Computed values

r2SCAN gives orthorhombic Ti₅Ga in Cmmm (+3% uniaxial deformation along [001]) a maximum distance from Ti to its first-shell neighbors of 2.912 Å.
WC gives ScAlSi in Cmcm a volume per atom of 17.0 Å³/atom.
r2SCAN predicts that C40 VSi2 in P6222 has an E_form of -0.47 eV atom⁻¹. As measured, it has a formation enthalpy of -0.388 eV per atom (give or take 0.021, by high-temperature calorimetry).
r2SCAN predicts that orthorhombic tantalum pentoxide in Pmmn (remark: without LO-TO splitting) has a highest-frequency Γ mode without LO–TO splitting of 1005 1/cm.